Computed values

PBEsol run on Al, film, in (311) orientation,, about 11 Å thick, with Ag for the outermost Al (remark: doubtful) finished: electronic DOS in a window of about ±0.2 eV centered on the Fermi energy = 0.386 states/eV per atom
PBE run on M'-type YTaO4 finished: volume = 13 Å^3/atom; vs lab value: volume 12.25 Å³/atom (diffraction)
PBE run on Ag3Pd [Pm-3m] finished: electronic DOS in a window of about ±0.4 eV centered on the Fermi energy = 0.273 states/eV per atom, max. Γ phonon freq. (computed cell) = 171.0 cm-1, enthalpy of mixing ΔH_mix with respect to pure Fm-3m silver and Fm-3m palladium = -53.07 meV atom⁻¹
PBEsol run on TiSi, (001) film, about 10 Å thick, with V for the outermost Si finished: mean NN distance = 2.474 Å, vertical distance between the top and bottom atoms = 9.327 Å, substituent–host NN distance in the slab = 2.420 Å
PBEsol run on InGaAl2P4 [Cm] finished: volume = 22 Å^3/atom
PBEsol run on Ga2AlPAs2 [P3m1] finished: average electron effective mass = 0.07 m_0
LDA run on rock-salt YN [Fm-3m], (001) surface, 14.6 Å film (remark: doubtful: it includes the strain energy of another functional's geometry) finished: surface energy σ = 1.3 J/m²
PBEsol run on CuAl4 [I4/m], (001) surface, 3.9 Å film finished: surface energy σ = 1.1 J/m²